DFT results

* Cd1 O5 Zn4 (I$\bar{4}$m2, #119): r²SCAN enthalpy of formation -1.52 eV per atom
* Bi1 Ga2 S4 (P4/nnc, #126): HSEsol enthalpy of formation -0.69 eV per atom
* F11 Li1 O1 V4 (P1, #1): r²SCAN+U enthalpy of formation -3.11 eV per atom
* Cu1 Fe2 O8 Sr3 (Pmm2, #25): r²SCAN+U enthalpy of formation -2.17 eV per atom
* Ga1 Sc2 Sn3 (I4$_{1}$/amd, #141): r²SCAN enthalpy of formation -0.47 eV per atom
* Pd3 Te4 (R$\bar{3}$m, #166): optB86b-vdW enthalpy of formation -0.31 eV per atom
* Al1 Ge1 P1 (R3m, #160): r²SCAN enthalpy of formation -0.43 eV per atom
* lithium nitrate (No. 167): r²SCAN+rVV10 enthalpy of formation -1.09 eV per atom; vs experimental value: formation enthalpy -1.001 eV/atom (298.15 K, National Bureau of Standards evaluation of thermochemical measurements)
* Sr7ZrN6 (Pbcn): r²SCAN enthalpy of formation -0.94 eV per atom
* Ba1 Ca1 Pb1 (Pnma, #62): HSE06+D3 enthalpy of formation -0.76 eV per atom
* ZrSnTe4 (Cmc21): vdW-DF3-opt2 enthalpy of formation -0.54 eV per atom
* Mo2 Ta1 (I4/mmm, #139): r²SCAN enthalpy of formation -0.19 eV per atom